DFT results

Calculations on monoclinic Cs₄H₄S₃Se in #8 with r2SCAN meta-GGA yield an energy of formation of -0.9 eV per atom.
With HSE06 hybrid DFT, we obtain for K6Zn3O in C2/m (on the lattice of K6Hg3O) a calculated band gap of 0.0 eV.
Calculations on monoclinic Ag₄BaCaS₄ in #12 with HSE06 hybrid DFT yield a calculated band gap of 1.7 eV.
With PET-MAD-S 1.6 (machine-learned potential), we obtain for hexagonal Cu₃W₄ in #191 a bulk modulus of 226 GPa.
Calculations on rhombohedral Cu₃Pd in #166 with r2SCAN meta-GGA yield a density of states within about 0.2 eV of the Fermi level of 0.334 states/eV per atom and a mean Fermi velocity of 8.482 10⁵ m/s.
Calculations on 3R-MoSe2 in R3m (+0.5% uniaxial strain along [1-100]) with rVV10 (remark: without LO-TO splitting) yield a top optical phonon of 327 cm⁻¹. Experimentally, MoSe2 (bilayer, P63/mmc) has a highest zone-centre phonon of 354 cm⁻¹ (few layers, 2 layers, 4 K, near-resonant Raman).
With HSE12s, we obtain for tetragonal AgAu₂In₂Sn in #115 (-2.25% biaxial strain in the (001) plane, other dimensions held) a calculated band gap of 0.0 eV.
Calculations on tetragonal CuHf₂NZr in #123 with r2SCAN meta-GGA yield a density of states within about 0.2 eV of the Fermi level of 0.417 states/eV per atom, a Drude plasma energy (mean over directions) of 4.131 eV, a Drude plasma energy (in the basal plane) of 4.042 eV, a Drude plasma energy (along c) of 4.303 eV, a resistivity times mean free path, ρλ (mean over directions) of 15.22 10⁻¹⁶ Ω m² and a resistivity times mean free path, ρλ (in the basal plane) of 15.66 10⁻¹⁶ Ω m².
With PET-MAD-S 1.6 (machine-learned potential), we obtain for Ga5P3As2 in R3m a shear modulus (Hill average) of 45.44 GPa, a Young's modulus (Hill average) of 112.5 GPa, an elastic constant C11 of 140.4 GPa, an elastic constant C12 of 41.34 GPa, an elastic constant C13 of 32.37 GPa and an elastic constant C33 of 150.6 GPa.
With GGA-PBEsol, we obtain for tetragonal AuPt₂Sn in #123 a density of states within about 0.2 eV of the Fermi level of 0.499 states/eV per atom and a mean Fermi velocity of 5.120 10⁵ m/s.
Calculations on cubic PdPtTi₆ in #200 with r2SCAN+D3(BJ)-ATM yield a density of states within about 0.2 eV of the Fermi level of 1.200 states/eV per atom.
Calculations on hexagonal MoP in #187 (+3% biaxial strain in the (11-20) plane, other dimensions held) with HSE03 yield a calculated band gap of 0.0 eV. When unstrained MoP (P-6m2) is measured, the band gap is 0 eV (a metal, no gap).
With GGA-PBEsol, we obtain for tetragonal In₂Lu₃YZn₂ in #107 an energy of formation of -0.4 eV per atom.
Calculations on monoclinic I₈NaRb₃ in #8 with GGA-PBEsol (remark: doubtful) yield a mean electron mass of 0.39 electron masses.
With r2SCAN+SOC, we obtain for orthorhombic MgNi₂Y₂ in #71 (at 1.5 GPa) a volume of 20 Å³ per atom.
With TM, we obtain for monoclinic Ag₂BaS₂Se₂Sn in #5 (+1% biaxial strain in the (001) plane) a volume of 26 Å³ per atom.
Calculations on ZrVN2 in Pmma (on the lattice of ZrTiN2) with HISS yield a largest spin moment on one atom of 1.359 μB.
Calculations on ZrAuZn2 in P4/mmm with HSE06 hybrid DFT yield a density of states within about 0.2 eV of the Fermi level of 0.575 states/eV per atom and a mean Fermi velocity of 5.847 10⁵ m/s.
Calculations on monoclinic MoNbS₄ in #6 with GFN1-xTB (tight binding) yield a volume of 17 Å³ per atom.
Calculations on monoclinic Ag₂B₂S₃Se in #5 with WC yield a calculated band gap of 1.7 eV.
Calculations on V2CuS4 in Imm2 (at 5 GPa) with MACE-MPA-0 (machine-learned potential) (remark: without LO-TO splitting) yield a top optical phonon of 478 cm⁻¹.
Calculations on HgZn2In2O6 in R3m with MACE-MPA-0 (machine-learned potential) yield an energy of formation of -1.4 eV per atom.
With vdW-DF-cx, we obtain for hexagonal CN₄Zr₅ in #187 an energy of formation of -1.5 eV per atom.
Calculations on cubic AsNb₃ in #223 with WC (remark: doubtful) yield a density of states within about 0.2 eV of the Fermi level of 0.559 states/eV per atom.